With DFT (LDA), we obtain for MoSe$_{4}$W [P$\bar{6}$m2, no. 187] (-1% biaxial strain in the (0001) plane) an electron effective mass m* of 0.44 mₑ. Calculations on Fe$_{4}$MgNiO$_{8}$ [F$\bar{4}$3m, no. 216] with PET-OMat-S (machine-learned potential) (remark: without LO-TO splitting) yield an ω$_{max}$(Γ) of 700 cm⁻¹. Calculations on Sb3B5N8 [P3m1] with PBE+D3(BJ) yield a ρ of 4.672 g/cm³, a mean nearest-neighbour distance of 1.781 Å, an a-axis length of 2.750 Å, a lattice constant c of 28.83 Å and a mean distance between the Sb site and its first-shell neighbors of 2.157 Å. Calculations on cubic Laves phase Ni$_{2}$Zr with DFT (LDA) yield a density of states within about 0.2 eV of the Fermi energy of 1.044 states/eV per atom. With rSCAN, we obtain for γ′-Co$_{3}$Ta a density of states within about 0.2 eV of the Fermi energy of 0.689 states/eV per atom and a mean Fermi velocity ⟨v$_{F}$⟩ of 3.108 10⁵ m/s. With HSE06@PBE, we obtain for MoO$_{12}$W$_{3}$ [P4, no. 75] (-1.5% biaxial strain in the (001) plane) a computed band gap of 2.5 eV. Calculations on MoNW [I$\bar{4}$m2, no. 119] with DFT-PBE yield a density of states within about 0.2 eV of the Fermi energy of 0.635 states/eV per atom. Calculations on silver bismuth sulphide [R$\bar{3}$m, no. 166] with revPBE yield a mean atomic volume of 24 A^3/atom. In the lab, AgBiS2 (P-3m1) shows a volume of 22.79 Å³/atom (diffraction). With PBE+D3(BJ), we obtain for B$_{4}$N$_{3}$P [Imm2, no. 44] a mean atomic volume of 11 A^3/atom. With r2SCAN+D3(BJ), we obtain for CuPt-ordered AsIn$_{2}$P a computed band gap of 0.6 eV. With optB88-vdW, we obtain for yttrium monoaluminate [Pnma, no. 62] a mean atomic volume of 10 A^3/atom. Measurements on YAlO3 (P63/mmc) find a volume of 12.34 Å³/atom (diffraction). With DFT-PBEsol, we obtain for CuO$_{6}$SbSr$_{2}$ [Fm$\bar{3}$m, no. 225] (-1% uniaxial strain along [001]) a ρ of 6.215 g/cm³, a mean nearest-neighbour distance of 2.119 Å, a shortest center-to-vertex distance in the Cu coordination polyhedron of 1.921 Å, a distance from copper to the furthest atom in its first coordination sphere of 1.974 Å and an average strain perpendicular to the loading direction of 0.376 %. With PET-OMat-S (machine-learned potential), we obtain for MoN$_{2}$W [P3m1, no. 156] (-3% biaxial strain in the (0001) plane) an E$_{strain}$ of 45.99 meV/atom and an average in-plane stress (tensile positive) of -25.23 GPa. With PET-MAD-S 1.6 (machine-learned potential), we obtain for HfSi$_{8}$Ti$_{7}$ [Pm, no. 6] (-2.4% uniaxial strain along [100]) a mean atomic volume of 15 A^3/atom. With MACE-MPA-0 (machine-learned potential), we obtain for AlDy$_{3}$N [Pm$\bar{3}$m, no. 221] a ΔE$_{f}$ of -0.9 eV atom⁻¹. With PBE0, we obtain for N$_{5}$Sc$_{4}$Y [R$\bar{3}$m, no. 166] (remark: doubtful: the step to a band edge, which was taken from another method's bands, may not hold here) a computed band gap of 1.5 eV. With DFT-PBEsol, we obtain for Al2TaNbN4O2 [P1] (-1.6% uniaxial strain along [100]) a computed band gap of 2.8 eV. Calculations on silicon(IV) oxide [P4$_{1}$2$_{1}$2, no. 92] (at 4 GPa) with DFT-PBEsol yield a computed band gap of 5.8 eV. Experiment gives SiO2 (phase not stated) at ambient pressure a band gap of 9.0 eV (300 K). With DFT-PBE, we obtain for α-potassium acid fluoride [I4/mcm, no. 140] (+1.5% uniaxial strain along [100], other dimensions held) a mean nearest-neighbour distance of 1.567 Å, a shortest center-to-vertex distance in the H coordination polyhedron of 1.153 Å and a distance from hydrogen to the furthest atom in its first coordination sphere of 1.153 Å. Calculations on HfW$_{4}$Zr [F$\bar{4}$3m, no. 216] (+4.5% biaxial strain in the (001) plane) with WC yield a density of states within about 0.2 eV of the Fermi energy of 0.489 states/eV per atom. Calculations on Pb4SSe2Te [Pm] with PET-OMat-S (machine-learned potential) (remark: doubtful: it relaxed to a cell whose proportions differ from the given one's by over 8%; without LO-TO splitting) yield an ω$_{max}$(Γ) of 181 cm⁻¹. With DFT-PBE, we obtain for Cd3S2Te [P3m1] a mean atomic volume of 29 A^3/atom. With MACE-MPA-0 (machine-learned potential), we obtain for Al$_{3}$Co$_{3}$TaTi [R$\bar{3}$m, no. 166] a G$_{VRH}$ of 62.84 GPa, an isotropic Young's modulus in the Voigt–Reuss–Hill (VRH) scheme of 163.9 GPa, an elastic stiffness constant C$_{11}$ of 252.8 GPa, an elastic stiffness constant C$_{12}$ of 91.80 GPa, an elastic stiffness constant C$_{13}$ of 77.00 GPa and an elastic stiffness constant C$_{33}$ of 258.4 GPa. With DFT-PBEsol, we obtain for HfN$_{3}$NbZr [P3m1, no. 156] (+1.5% uniaxial strain along [0001]) a computed band gap of 0.0 eV. Calculations on In4GaP4As [Cm] (-2% biaxial strain in the (001) plane) with DFT-PBEsol yield an electron effective mass m* of 0.05 mₑ. Calculations on Ge$_{4}$SSe$_{3}$ [Pm, no. 6] (-2.4% biaxial strain in the (001) plane) with GW (G0W0@PBE) yield a computed band gap of 0.4 eV. When GeS0.25Se0.75 (alloy, Pnma) is measured, the band gap is 1.27 eV (nanostructure, diffuse reflectance). With DFT (LDA), we obtain for cadmium(II) telluride a G$_{VRH}$ of 13.25 GPa, an isotropic Young's modulus in the Voigt–Reuss–Hill (VRH) scheme of 36.62 GPa, an elastic stiffness constant C$_{11}$ of 62.30 GPa, an elastic stiffness constant C$_{12}$ of 46.71 GPa and an elastic stiffness constant C$_{44}$ of 18.90 GPa. As measured, CdTe (F-43m) has a shear modulus of 13.9 GPa (polycrystal), a Young's modulus of 37 GPa (zincblende), a C11 of 53.5 GPa (300 K), a C12 of 36.8 GPa (298 K) and a C44 of 20.95 GPa (zincblende, 77 K). Calculations on B$_{3}$Ru$_{2}$ [P6$_{3}$/mmc, no. 194] (+0.5% biaxial strain in the (0001) plane) with PET-MAD-S 1.6 (machine-learned potential) (remark: without LO-TO splitting) yield an ω$_{max}$(Γ) of 722 cm⁻¹. With DFT-PBE, we obtain for Ga$_{4}$In$_{3}$N$_{7}$ [R3m, no. 160] (remark: doubtful: it includes the strain energy of another functional's geometry) a ΔE$_{f}$ of -0.1 eV atom⁻¹. With PET-OMat-S (machine-learned potential), we obtain for Au$_{2}$Pt [P6$_{3}$/mmc, no. 194] a mean atomic volume of 17 A^3/atom. Calculations on AlIn$_{2}$O$_{6}$Sc [R3, no. 146] (+2.4% biaxial strain in the (10-10) plane, other dimensions held) with B3LYP yield a computed minimum direct band gap of 4.266 eV. With PET-OMat-S (machine-learned potential), we obtain for spinel Ni$_{3}$O$_{4}$ (+2% biaxial strain in the (001) plane) an E$_{strain}$ of 1.159 meV/atom and an average in-plane stress (tensile positive) of 1.185 GPa.